According to r2SCANh, tetragonal MgMnTe2 (No. 115) has a maximum local magnetic moment of 4.48 μB, a Js of 0.00 T and a lowest energy among non-FM spin configurations, referenced to FM of -35 meV per magnetic atom.
At the r2SCAN meta-GGA level, cubic La4CoSn (No. 216) (remark: the magnetic order is undecided) shows a maximum local magnetic moment of 0.75 μB, a Js of 0.02 T, a modulus of the electron spin polarization P(EF) of 2 % and a lowest energy among non-FM spin configurations, referenced to FM of -3 meV per magnetic atom.
At the r2SCAN meta-GGA level, orthorhombic Sc6Fe2Cd (No. 71) shows a maximum local magnetic moment of 2.29 μB, a Js of 0.08 T, a modulus of the electron spin polarization P(EF) of 19 % and a lowest energy among non-FM spin configurations, referenced to FM of 15 meV per magnetic atom.
According to r2SCANh, triclinic Na2Ni7O14 (No. 2) has a maximum local magnetic moment of 0.87 μB, a Js of 0.00 T and a lowest energy among non-FM spin configurations, referenced to FM of -3 meV per magnetic atom.
At the r2SCAN meta-GGA level, orthorhombic CePtZn (No. 62) (remark: the magnetic order is undecided) shows a maximum local magnetic moment of 0.90 μB, a Js of 0.19 T, a modulus of the electron spin polarization P(EF) of 50 % and a lowest energy among non-FM spin configurations, referenced to FM of 0.0 meV per magnetic atom.
According to r2SCAN+U, orthorhombic LiMnVO4 (No. 63) has a maximum local magnetic moment of 4.19 μB, a Js of 0.00 T and a lowest energy among non-FM spin configurations, referenced to FM of -10 meV per magnetic atom.
According to r2SCAN meta-GGA, orthorhombic Co3Zn5 (No. 65) has a maximum local magnetic moment of 1.66 μB, a Js of 0.53 T, a modulus of the electron spin polarization P(EF) of 1 % and a lowest energy among non-FM spin configurations, referenced to FM of 5 meV per magnetic atom.
At the r2SCAN+U level, triclinic CuNi2TeO6 (No. 1) (remark: the magnetic order is undecided) shows a maximum local magnetic moment of 1.68 μB, a Js of 0.11 T and a lowest energy among non-FM spin configurations, referenced to FM of -15 meV per magnetic atom.
According to r2SCAN+U, tetragonal Pr2NiO4 (No. 139) (remark: 4f moments left out) has a maximum local magnetic moment of 1.59 μB, a Js of 0.00 T and a lowest energy among non-FM spin configurations, referenced to FM of -148 meV per magnetic atom.
According to HSE06 hybrid DFT, trigonal Sr9Sn3N2 (No. 164) has a maximum local magnetic moment of 0.02 μB and a Js of 0.02 T.
At the r2SCAN meta-GGA level, MnCo2In4 (P4/mmm) shows a maximum local magnetic moment of 3.70 μB, a Js of 0.00 T, a modulus of the electron spin polarization P(EF) of 0.00 % and a lowest energy among non-FM spin configurations, referenced to FM of -76 meV per magnetic atom.
At the r2SCAN meta-GGA level, manganese aluminate spinel (No. 227) shows a maximum local magnetic moment of 3.95 μB, a Js of 0.00 T and a lowest energy among non-FM spin configurations, referenced to FM of -40 meV per magnetic atom. When it is measured, the ordered moment is 3.91 μB (cubic, for Mn, 4.2 K).
According to r2SCAN meta-GGA, tetragonal RuTaO4 (No. 109) (remark: the magnetic order is undecided) has a maximum local magnetic moment of 0.59 μB, a Js of 0.17 T, a modulus of the electron spin polarization P(EF) of 100 % and a lowest energy among non-FM spin configurations, referenced to FM of 1 meV per magnetic atom.
According to r2SCAN+U, monoclinic wolframite-type copper tungstate has a maximum local magnetic moment of 0.74 μB, a Js of 0.00 T and a lowest energy among non-FM spin configurations, referenced to FM of -9 meV per magnetic atom. Measurements on CuWO4 (P-1) find an ordered moment of 0.67 μB (for Cu).
At the r2SCAN+rVV10 level, CrSCl (Pmmn) (remark: the magnetic order is undecided) shows a maximum local magnetic moment of 2.76 μB, a Js of 0.58 T and a lowest energy among non-FM spin configurations, referenced to FM of 0.0 meV per magnetic atom.
According to r2SCAN meta-GGA, Sc6Fe2Tl (Immm) has a maximum local magnetic moment of 2.20 μB, a Js of 0.07 T, a modulus of the electron spin polarization P(EF) of 6 % and a lowest energy among non-FM spin configurations, referenced to FM of 17 meV per magnetic atom.
At the r2SCAN+U level, triclinic Zn9Mn3(PO4)8 (No. 2) (remark: the magnetic order is undecided) shows a maximum local magnetic moment of 4.23 μB, a Js of 0.09 T and a lowest energy among non-FM spin configurations, referenced to FM of -1 meV per magnetic atom.
According to r2SCAN meta-GGA, CuRuO4 (Pnc2) has a maximum local magnetic moment of 1.03 μB, a Js of 0.00 T and a modulus of the electron spin polarization P(EF) of 0.00 %.
According to r2SCAN+rVV10, LiSr3Tl (Cmcm) has a maximum local magnetic moment of 0.10 μB, a Js of 0.00 T and a modulus of the electron spin polarization P(EF) of 17 %.
At the r2SCAN+rVV10 level, orthorhombic Y6CoBi2 (No. 44) shows a maximum local magnetic moment of 1.48 μB, a Js of 0.18 T, a modulus of the electron spin polarization P(EF) of 32 % and a lowest energy among non-FM spin configurations, referenced to FM of -19 meV per magnetic atom.
At the r2SCAN meta-GGA level, tetragonal NaMnSb (No. 129) shows a maximum local magnetic moment of 4.16 μB, a Js of 0.00 T and a lowest energy among non-FM spin configurations, referenced to FM of -328 meV per magnetic atom. Experimentally, it has an ordered moment of 4.08 μB (PbFCl type, for Mn, extrapolated to 0 K).
According to r2SCAN meta-GGA, orthorhombic Sc5In2O2 (No. 74) (remark: the magnetic order is undecided) has a maximum local magnetic moment of 0.08 μB, a Js of 0.04 T, a modulus of the electron spin polarization P(EF) of 31 % and a lowest energy among non-FM spin configurations, referenced to FM of 1 meV per magnetic atom.
According to r2SCAN meta-GGA, Sc6Co2In (Immm) has a maximum local magnetic moment of 0.79 μB, a Js of 0.01 T, a modulus of the electron spin polarization P(EF) of 4 % and a lowest energy among non-FM spin configurations, referenced to FM of 4 meV per magnetic atom.
At the r2SCAN meta-GGA level, L21 Fe2TiGa shows a maximum local magnetic moment of 2.56 μB, a Js of 0.81 T and a modulus of the electron spin polarization P(EF) of 67 %.